According to DFT (PBE), Mg4NaAs3 (R-3m, No. 166) has a computed band gap of 0.81 eV.

At the HSE06 hybrid DFT level, HfY2O5 (Cm, No. 8) shows a computed band gap of 4.73 eV.

At the r2SCAN+rVV10 level, ZnNa2Se2 (Ibam, No. 72) shows a computed band gap of 2.54 eV. Experimentally, ZnNa2Se2 (Ibam) has a band gap of 2.9 eV (powder, diffuse reflectance).

At the GW (G0W0@r2SCAN) level, Zn3Na2RbAs3 (P6_3/mcm, No. 193) (start: r²SCAN) shows a computed band gap of 1.20 eV.

According to G0W0 with spin-orbit coupling, AuLiF4 (C2/m, No. 12) has a computed band gap of 6.16 eV.

At the HSE06 hybrid DFT level, AuRb2P (Cmcm, No. 63) shows a computed band gap of 1.45 eV.

At the HSE06+D3 level, SbAsTe3 (P1) shows a computed band gap of 0.26 eV.

At the PBE0 level, LuSbF6 (Cm, No. 8) shows a computed band gap of 6.74 eV.

At the HSE06 hybrid DFT level, ReN2 (P2_1/c, No. 14) shows a computed band gap of 0.00 eV.

At the HSE06 hybrid DFT level, MgGa2Se4 (I-4) shows a computed band gap of 2.98 eV. As measured, it has a band gap of 2.96 eV (defect chalcopyrite-like, tetragonal, powder, 300 K, UV-Vis-NIR diffuse reflectance).

According to HSE06 hybrid DFT, InK3BrCl3 (Pm-3m, No. 221) has a computed band gap of 3.14 eV.

At the r2SCAN+U level, VRbCsO3 (Amm2, No. 38) shows a computed band gap of 1.90 eV.

According to HSE06 hybrid DFT, Lu3O4Cl (Cmcm, No. 63) has a computed band gap of 5.63 eV.

According to r2SCAN meta-GGA, Cu3Rb2O4 (R-3m, No. 166) has a computed band gap of 1.15 eV.

According to HSE06 hybrid DFT, AgCsBr2 (Cmcm, No. 63) has a computed band gap of 3.32 eV.

At the HSE06 hybrid DFT level, Ag2LiPS4 (I222, No. 23) shows a computed band gap of 1.56 eV.

According to r2SCAN+U, MnNaCs2F6 (C2/m, No. 12) has a computed band gap of 1.64 eV.

At the r2SCAN meta-GGA level, TbRhBi (P-62m) (remark: 4f levels left out) shows a computed band gap of 0.00 eV.

According to HSE06 hybrid DFT, Cs2NaIrF6 (Fm-3m) has a computed band gap of 4.51 eV.

At the HSE06 hybrid DFT level, Al2BiLaO6 (Pc, No. 7) shows a computed band gap of 4.95 eV.

According to an optimally tuned hybrid with spin-orbit coupling, CdTl2F4 (I4/mmm, No. 139) has a computed band gap of 6.80 eV.

At the HSE06 hybrid DFT level, Co2WTiSi2 (I-42d, No. 122) shows a computed band gap of 1.47 eV.

At the DFT (PBE) level, AlBa2LiSi2 (P-4m2, No. 115) shows a computed band gap of 0.00 eV.

At the r2SCAN meta-GGA level, Sc5Mg3Rh2Cd2 (F-43m) (no spin) shows a computed band gap of 0.00 eV.